Simulation summary

- Ca<sub>2</sub>YRuO<sub>6</sub> [No. 12]: r2SCAN (remark: not the ground state) largest spin moment on one atom 2.103 μB
- CO<sub>2</sub> [No. 225], pressure: 6 GPa: rVV10 volume 7.6 Å³ per atom [measured: CO2 (Pa-3) at ambient pressure: volume = 14.82 Å³/atom (150 K, diffraction)]
- Rb2Al2BiAsH2 [Pm]: HSE06 lattice constant a 7.012 Å, lattice constant b 12.91 Å, lattice constant c 7.384 Å, density 4.065 g/cm³, mean distance to the nearest neighbour 2.178 Å, β of the conventional cell 110.5 °
- ordered AlP<sub>0.2</sub>Sb<sub>0.8</sub> [No. 82], pressure: 4.5 GPa: SCAN (remark: doubtful) mean electron effective mass 0.31 electron masses
- W<sub>2</sub>Re<sub>2</sub>S<sub>5</sub>Te<sub>3</sub> [No. 156], biaxial ε<sub>∥</sub> = +1%, (0001) plane: r2SCAN+D3(BJ) lattice constant a 3.267 Å, lattice constant c 26.29 Å, density 8.767 g/cm³, mean distance to the nearest neighbour 2.513 Å, shortest distance from Te to its first shell of neighbours 2.700 Å, longest distance from Te to its first shell of neighbours 2.773 Å
- face-centered cubic Au, biaxial ε<sub>∥</sub> = +1.5%, (111) plane: HSE06 volume 17.7 Å³ per atom [measured: unstrained Au (Fm-3m): volume = 16.88 Å³/atom (293 K, diffraction)]
- Ti2ZnBr4 [C2/m]: PBEsol+DMFT largest lasting moment of a d shell in the paramagnet 0.231 μB, largest instantaneous moment of a d shell 1.607 μB
- Hf7NbC2N2 [Pmm2]: HSE06 (remark: doubtful: it includes the strain energy of another functional's geometry) formation energy -1.03 eV per atom